Calculated properties

## TaP in I41md, -2.4% uniaxial strain along [110]
SG4 results
elastic strain energy: 12.48 meV/atom
uniaxial stress (tension positive): -10.78 GPa

## orthorhombic tungsten phosphide, (010) biaxial strain, ε = +2%
DFT-PBEsol results
atomic volume: 14.6 Å³/atom
measured: unstrained WP (Pnma): volume = 14.39 Å³/atom (diffraction)